Calculated properties

Calculations on B-O5V2 (space group C2/c) with sX-LDA yield a computed smallest valence-to-conduction band gap at the same k-point of 2.791 eV. As measured, O5V2 (Pmmn) has a smallest direct gap of 2.3 eV (powder, diffuse reflectance). Calculations on ZnSiSb2 (space group I-42d) with DD-RSH-CAM yield a computed smallest valence-to-conduction band gap at the same k-point of 1.214 eV. With SCAN, we obtain for Be2ZnCdTe4 (space group Pc) a computed smallest valence-to-conduction band gap at the same k-point of 2.203 eV. With r2SCAN+D3(BJ), we obtain for the titanium sulfide TiS3 (space group Cmcm) ((010) in-plane biaxial strain of -0.75%) a computed smallest valence-to-conduction band gap at the same k-point of 0.381 eV. Experimentally, unstrained TiS3 (P21/m) has a band gap of 1.07 eV (optical absorption). Calculations on GeO3Zn (space group Amm2) with r2SCAN+D3(BJ)-ATM yield a computed smallest valence-to-conduction band gap at the same k-point of 2.052 eV. With HISS, we obtain for the indium gallium nitride In3GaN4 (space group R3m) a computed smallest valence-to-conduction band gap at the same k-point of 1.497 eV. With B1WC, we obtain for the cadmium mercury zinc selenide CdHgZn2Se4 (space group Cm) (uniaxial strain ε = -2% along [100]) a computed smallest valence-to-conduction band gap at the same k-point of 1.148 eV. With HSE06, we obtain for the indium oxide In2O3 (space group R-3) (shear strain of +0.75% between the [11-20] and [1-100] directions) a computed smallest valence-to-conduction band gap at the same k-point of 2.741 eV. Experiment gives unstrained In2O3 (bixbyite, Ia-3) an optical gap of 3.71 eV. With SG4, we obtain for the sodium lithium phosphide NaLi2P (space group R3m) a computed smallest valence-to-conduction band gap at the same k-point of 0.449 eV. With PBEsol, we obtain for OTeZr (space group P4/nmm) a computed smallest valence-to-conduction band gap at the same k-point of 0.730 eV. With N12, we obtain for Ga3AlP4 (space group P-4m2) (on the lattice of Ga3AlAs4) a computed smallest valence-to-conduction band gap at the same k-point of 1.445 eV. With vdW-DF3-opt1, we obtain for brookite (O2Ti) (uniaxial strain ε = -1.6% along [001]) a computed smallest valence-to-conduction band gap at the same k-point of 2.334 eV. In the lab, unstrained O2Ti (brookite, Pbca) shows a band gap of 3.2 eV (direct). With PBEsol, we obtain for the lanthanum silver molybdenum oxide LaAgMo2O8 (space group I-4) (at 15 GPa) a computed smallest valence-to-conduction band gap at the same k-point of 1.877 eV. With HSE06, we obtain for the magnesium zinc oxide MgZnO2 (space group P4/mmm) (at 15 GPa) a computed smallest valence-to-conduction band gap at the same k-point of 5.264 eV. In the lab, MgZnO2 (alloy, P63mc) shows a band gap of 4.5 eV (film). With r2SCAN+D3(BJ), we obtain for beta-Si2W ((10-10) in-plane biaxial strain of +2%) a computed smallest valence-to-conduction band gap at the same k-point of 0.739 eV. Calculations on GeMgS4Zn (space group I-4) with DD-RSH-CAM yield a computed smallest valence-to-conduction band gap at the same k-point of 4.184 eV. Calculations on the scandium aluminum nitride Sc2AlN3 (space group C2/m) with DD-r2SCANH yield a computed smallest valence-to-conduction band gap at the same k-point of 2.527 eV. With HSE06, we obtain for Ba3Ca4O7 (space group Immm) a computed smallest valence-to-conduction band gap at the same k-point of 3.776 eV and a hole conductivity effective mass (directional harmonic mean) of 0.861 m_0. Calculations on the copper yttrium selenide CuYSe2 (space group P3m1) with HSE06 yield a computed smallest valence-to-conduction band gap at the same k-point of 1.390 eV. Calculations on the cadmium mercury telluride CdHg6Te7 (space group R3m) (in the MgHg6Te7 lattice) with HISS yield a computed smallest valence-to-conduction band gap at the same k-point of 0.417 eV. With DD-PBE0, we obtain for 2H-CuO2Y (space group P6_3/mmc) ((0001) in-plane biaxial strain of +1%) a computed smallest valence-to-conduction band gap at the same k-point of 4.457 eV. Calculations on GaIn3Se2Te2 (space group R3m) (shear strain of +1.5% between the [1-100] and [11-20] directions) with optB86b-vdW (remark: doubtful: the gap is so narrow that the bands may be crossed or inverted) yield a computed smallest valence-to-conduction band gap at the same k-point of 0.230 eV. Calculations on CdZn3O4 (space group P-4m2) (-1% uniaxial strain along [001]) with r2SCANh yield a computed smallest valence-to-conduction band gap at the same k-point of 1.510 eV. As measured, CdZn3O4 (alloy, P63mc) has a band gap of 2.46 eV (film, near-band-edge luminescence). With HSE06, we obtain for Ba3Mg3AsN2H3 (space group R3) a computed smallest valence-to-conduction band gap at the same k-point of 2.099 eV. Calculations on AgCdCuS2SiTe2 (space group C2) with LDA+U yield a computed smallest valence-to-conduction band gap at the same k-point of 0.377 eV. Calculations on ZrHfC2 (space group R3m) with PBEsol0 yield a computed smallest valence-to-conduction band gap at the same k-point of 1.459 eV. Calculations on In2S3 (space group C2/m) with GLLB-SC yield a computed smallest valence-to-conduction band gap at the same k-point of 2.085 eV. In experiments on In2S3 (β, I41/amd), the smallest direct gap is 2.03 eV (300 K, optical). Calculations on Mg2O8PbSnZn2 (space group C2/m) with HSE12 yield a computed smallest valence-to-conduction band gap at the same k-point of 3.459 eV. Calculations on GeS2 (space group P3_121) ((0001) in-plane biaxial strain of +0.75%) with HISS yield a computed smallest valence-to-conduction band gap at the same k-point of 3.674 eV, a strain-induced change in total energy of 0.526 meV per atom and a direction-averaged in-plane stress σip (positive for tension) of 0.488 GPa. Calculations on Ag2GeSTe2 (space group Cmc2_1) with HSEsol yield a computed smallest valence-to-conduction band gap at the same k-point of 0.930 eV. Calculations on ZnS (space group P63mc) (+2% biaxial strain in the (0001) plane) with PBEsol0 yield a computed smallest valence-to-conduction band gap at the same k-point of 3.669 eV. When unstrained ZnS (β, F-43m) is measured, the band gap is 3.54 eV (300 K). With HSE06+D3(BJ), we obtain for CTe2 (space group Ibam) (remark: doubtful: the gap is so narrow that the bands may be crossed or inverted) a computed smallest valence-to-conduction band gap at the same k-point of 0.024 eV.